| Compound | Space group | Method | Result | experiment |
|---|---|---|---|---|
| NaV2O4 | C2/c, no. 15 | PBE+D3 | spin moment of V 0.96 μB | - |
| 1T-VCl2 | - | r²SCAN-L | spin moment of V 2.40 μB | - |
| rock-salt VN | Fm-3m | BLYP | spin moment of V 0.56 μB | - |
| A15 V3Ge | Pm-3n | r²SCANh | spin moment of V 1.10 μB | - |
| V5Ge3 | I4/mcm, no. 140 | SCAN | spin moment of V 0.80 μB | - |
| LaVI5O16 | P21/c, no. 14 | HSE06 | spin moment of V 0.71 μB | - |
| L21 Ru2VGe | - | vdW-DF-cx | spin moment of V 0.87 μB | - |
| NaVSi2O6 | C2/c, no. 15 | PBE+D3 | spin moment of V 1.44 μB | - |
| VAu2 | Cmcm, no. 63 | BLYP | spin moment of V 2.14 μB | - |
| A15 V3Si | Pm-3n, no. 223 | revPBE+D3 | spin moment of V 0.00 μB | - |
| V6O13 | C2/m, no. 12 | r²SCANh | spin moment of V 0.79 μB; spin moment of O 0.20 μB | - |
| cubic Laves phase HfV2 | - | PBE | spin moment of V 0.00 μB | - |
| GaV4S8 | F-43m, no. 216 | optB86b-vdW | spin moment of V 0.43 μB | GaV4S8 (rhombohedral lacunar spinel, R3m): ordered moment 0.22 μB (for V, 1.5 K, powder neutron diffraction) |
| AlV4S8 | F-43m, no. 216 | B3LYP | spin moment of V 1.68 μB | - |
| BaV6O11 | P63/mmc, no. 194 | r²SCANh | spin moment of V 1.48 μB | - |
| MoPt2-type VPt2 | Immm, no. 71 | HSEsol | spin moment of V 1.40 μB | - |
| body-centered cubic V | - | PBE | spin moment of V 0.00 μB | - |
| V2CAs | P63/mmc, no. 194 | OFR2 | spin moment of V 0.00 μB | - |
| layered LiVO2 | R-3m | LDA | spin moment of V 0.00 μB | - |
| rock salt VO | Fm-3m, no. 225 | rVV10 | spin moment of V 1.75 μB | - |
| D022 VNi3 | - | PBE0 | spin moment of V 0.00 μB; spin moment of Ni 0.00 μB | - |
| L21 Ni2VSn | - | optB86b-vdW | spin moment of V 1.00 μB | - |
| corundum-type V2O3 | - | r²SCAN+D4 | spin moment of V 1.36 μB | ordered moment 1.2 μB (for V) |
| C40 VSi2 | P6422, no. 181 | optB86b-vdW | spin moment of V 0.00 μB | - |
| calcite-type VBO3 | R-3c | LDA | spin moment of V 1.52 μB | - |
| alpha′-NaV2O5 | - | r2SCAN | spin moment of V 0.36 μB | - |
| A15 V3Sn | - | HSEsol | spin moment of V 1.88 μB | - |
| cubic Laves phase ZrV2 | - | revTPSS | spin moment of V 0.00 μB | - |
| KV4O10 | Cmcm | B3LYP | spin moment of V 0.32 μB | - |
| VMoO5 | P4/n | LAK | spin moment of V 0.66 μB | ordered moment 0.41 μB (for V, 2 K, neutron powder diffraction) |
| L21 Ru2VSi | - | OFR2 | spin moment of V 0.84 μB | - |
| D022 VPt3 | I4/mmm, no. 139 | B3LYP | spin moment of V 1.90 μB; spin moment of Pt 0.27 μB | VPt3 (phase not stated): ordered moment 1 μB (for V, 1.7 K, atomically ordered) |